Computed values

crystal  space group  case  theory  remark  result  measured
VMo3S6Se2  Pm  on the lattice of TaMo3S6Se2  DFT (LDA)  -  computed band gap 0.0 eV  -
LiNaO  P4/nmm  under biaxial strain of -2.4% in the (001) plane, other dimensions fixed  DFT (PBEsol)  -  static permittivity 8  -
cubic perovskite CsMgF₃  -  -  PET-MAD-S 1.6+D3(BJ) (machine-learned potential)  -  volume 15 Å³/atom  -
GeSiN₂O  Cc  -  PBE0  -  computed band gap 5.9 eV  -
Ru6CoNiSi4  Pm  -  PET-OMat-S (machine-learned potential)  -  shear modulus (Hill average) 92.42 GPa; Young's modulus (Hill average) 244.9 GPa  -
LiAlI₄  -  ultrathin sheet, at the lattice parameters of LiFeI₄  DFT (LDA)  -  mean distance to the nearest neighbour 2.719 Å; height between the outermost atoms 3.247 Å; mean distance from the Al site to its 6 nearest neighbours 2.743 Å  -
trigonal PtBi₂  P31m  (0001) biaxial strain, ε = -3%  DFT (LDA)  -  computed band gap 0.0 eV  unstrained PtBi2 (trigonal layered, P31m): band gap 0 eV (metallic, no gap)
In4TeSe2S  P3m1  -  SevenNet-l3i5+D3(BJ) (machine-learned potential)  -  shear modulus (Hill average) 10.12 GPa; Young's modulus (Hill average) 26.47 GPa; elastic constant C11 52.95 GPa; elastic constant C12 26.24 GPa; elastic constant C13 10.52 GPa; elastic constant C33 26.21 GPa  -
LaPb2NbO6  Amm2  -  MACE-MPA-0 (machine-learned potential)  without LO-TO splitting  top optical phonon 784 cm-1  -
Mn₃GaN  Pm3̄m  ferromagnetic (111) planes stacked antiferromagnetically  DFT (PBE)  doubtful: it includes the strain energy of another functional's geometry  energy relative to the ferromagnetic start -17.92 meV per Mn atom  -
TiCoNiSi2  I-4m2  -  PET-OMat-S (machine-learned potential)  -  bulk modulus 168 GPa  -
KSnAs  P63/mmc  -  SevenNet-l3i5 (machine-learned potential)  without LO-TO splitting  top optical phonon 154 cm-1  -
Ni2NF  P-4m2  -  PET-OMAD-S (machine-learned potential)  -  bulk modulus 140 GPa  -
2H-WS₂  -  -  vdW-DF-C09  -  computed smallest direct gap 1.870 eV  smallest direct gap 1.97 eV (roughly, as the A exciton's energy, at an unstated temperature, by spectroscopic ellipsometry, on exfoliated multilayer flakes)
L12 MnNi3  Pm-3m  -  DFT (PBEsol)  -  volume 11 Å³/atom  volume 11.60 Å³/atom (diffraction)
InGaAlN₃  Cmc2₁  at 5 GPa  HSE06@PBE  -  computed smallest direct gap 2.740 eV  -
NiFe  Pm3̄m  -  DFT (PBEsol)  -  energy of formation 0.1 eV/atom  -
Cd4HgSe2Te3  Imm2  +1% biaxial strain in the (100) plane, other dimensions held  DFT (PBEsol)  -  energy relative to the unstrained cell 1.640 meV/atom; mean in-plane stress, positive in tension 0.972 GPa  -
Co2Pd  Immm  -  DFT (PBEsol)  -  net moment 1.3 μB/atom  -
KCu₂VSe₄  Ama2  under biaxial strain of -3% in the (100) plane, other dimensions fixed  DFT (PBEsol)  doubtful  hole mass (harmonic mean over directions) 0.860 m_e  -
ordered InAs₀.₅P₀.₅  P4̄m2  uniaxial strain ∥ [001]: +1%  GFN1-xTB (tight binding)  without LO-TO splitting  top optical phonon 325 cm-1  -
NaYAsBr  R3m  -  DFT (LDA)  -  computed band gap 1.9 eV  -
SiGe  P63/mmc  -  WC  doubtful: it includes the strain energy of another functional's geometry  energy relative to the P-6m2 structure 261.6 meV/atom  -
ordered LaCl₁.₅I₁.₅  Amm2  uniaxial strain ∥ [100]: -0.75%  PBE+D3(BJ)  -  volume 31 Å³/atom  -